Simulation summary

HSE06 gives a (112̄0) slab of Al₂AsBi in No. 160 (8.4 Å film) a theoretical electronic band gap of 1.21 eV.

HSE06@PBE gives the In(Al) defect (site 4 of 4) in MgZnAl₄O₈ in No. 1 (1 in 8) a theoretical largest energy gap near the Fermi level of 4.631 eV and a theoretical gap between the highest occupied and lowest unoccupied levels of 4.631 eV.

HSE06@PBE predicts that an ultrathin sheet of Ga₂SeS in No. 186 (4 layers) (remark: doubtful) has an IP of 6.31 eV.

PET-OMat-S (machine-learned potential) predicts that Ta2NbSi6 in C222 (remark: without LO-TO splitting) has a top zone-centre optical mode of 394 cm^-1.

PBE gives ScAlN2 in Pmmn (remark: doubtful: it includes the strain energy of another functional's geometry) a formation enthalpy of -1.46 eV/atom.

PBE0@PBE gives an ultrathin sheet of orthorhombic germanium monosulfide in No. 62 (3 layers) a theoretical min. direct gap of 2.653 eV. Experimentally, bulk GeS (Pnma) has a smallest direct gap of 1.6 eV (single crystal, room-temperature absorption).

BLYP gives V₂RuIrO₈ in No. 10 (remark: doubtful: it includes the strain energy of another functional's geometry) a ΔE_mix vs. P2/m Ru₃IrO₈ and P2/m V₃IrO₈ of 23.96 meV/atom.

PBEsol gives a slab model of the (110) surface of SnPtTe₄ (about 11 Å thick ({100} on the underlying cubic axes), with Hf for the outermost Pt) a nearest-neighbor distance averaged over all atoms of 2.746 Å, a height difference Δz between the highest and lowest atoms of 9.227 Å and a separation between a replacement atom and the closest atom in the rest of the thin film of 2.739 Å.

PBEsol gives a (112̄0) slab of RuIrSi₄ in No. 166 (3.8 Å film) a surface formation energy of 1.55 J/m².

RPBE gives a neutral S-on-Se antisite in Hg3Zn2CdS3Se3 in P31m (36-atom cell, from the pure elements) (remark: doubtful: it includes the strain energy of another functional's geometry) a formation energy E_f of -0.35 eV.

PBEsol predicts that ScAl2InO6 in Cm has a formation enthalpy of -2.76 eV/atom.

r2SCAN gives a (101̄0) slab of wurtzite SiGe (16.9 Å film, hydrogen-capped) a slab thickness between the outermost non-H nuclei of 14.57 Å and a minimum interatomic distance excluding H atoms of 2.385 Å.

LDA gives the (100) surface of NbAs2 in C2/m (12.3 Å film) (remark: doubtful: it includes the strain energy of another functional's geometry) a surface formation energy of 1.74 J/m².

PBE predicts that the As(N)× defect in B₂NAs in No. 115 (32-atom cell) has a theoretical gap between the highest occupied and lowest unoccupied levels of 0.193 eV.

LDA gives the Sn(Sb) defect in marcasite-type chromium diantimonide (1 in 16) (remark: not the ground state) an electronic DOS in a window of about ±0.4 eV centered on the Fermi energy of 0.465 states/eV per atom, a spin polarization P close to the Fermi level of -2.61 %, a total magnetization of the cell of 23.85 Bohr magnetons and a highest spin moment of any atom of 3.382 Bohr magnetons.

BLYP predicts that YAlN₂ in No. 166 (remark: doubtful: it includes the strain energy of another functional's geometry) has a formation enthalpy of -1.25 eV/atom.

LDA predicts that the Hᵢ× defect in alpha-yttrium (36-atom cell) has an electronic DOS in a window of about ±0.4 eV centered on the Fermi energy of 1.634 states/eV per atom.

PBEsol gives a (112̄0) slab of Ce₂NAs in No. 166 (5.6 Å film) a surface formation energy of 1.34 J/m².

PET-MAD-S 1.6 (machine-learned potential) gives Ba₂SrCdGe₄Si in No. 8 an isotropic shear modulus μ (Hill approximation) of 24.78 GPa, an E_VRH of 62.45 GPa, a maximum phonon frequency at Γ (simulation cell) of 276.1 cm^-1 and a ΔE_mix vs. Cm Sr₃CdGe₄Si and Cm Ba₃CdGe₄Si of 4.480 meV/atom.

mBJ predicts that La substituting for Zr in monoclinic ZrO2 in P21/c (1 in 8) has a total magnetization of the cell of 1 Bohr magnetons and a highest spin moment of any atom of 0.435 Bohr magnetons.

SevenNet-0 (machine-learned potential) gives CdZn5O6 in P3m1 a C44 of 26.89 GPa, a Poisson's ratio (Hill) of 0.378, a longitudinal wave speed cL in a polycrystal of 5.445 km/s, a transverse wave speed cT in a polycrystalline solid of 2.409 km/s and a Debye temperature from elastic constants of 343.3 K.

PBEsol predicts that a slab model of the (001) surface of iron monoboride (FeB) (about 7 Å thick, with Al for the outermost B) has a nearest-neighbor distance averaged over all atoms of 2.023 Å, a height difference Δz between the highest and lowest atoms of 7.397 Å and a separation between a replacement atom and the closest atom in the rest of the thin film of 2.318 Å.

optB86b-vdW predicts that a slab model of the (112̄0) surface of titanium (Ti) (about 7 Å thick) has a theoretical electronic band gap of 0.00 eV.

PBE gives the Ca(Sc) defect in ScAlSb₂ in No. 160 (1 in 7) (remark: doubtful) a total magnetization of the cell of 0.499 Bohr magnetons and a highest spin moment of any atom of 0.032 Bohr magnetons.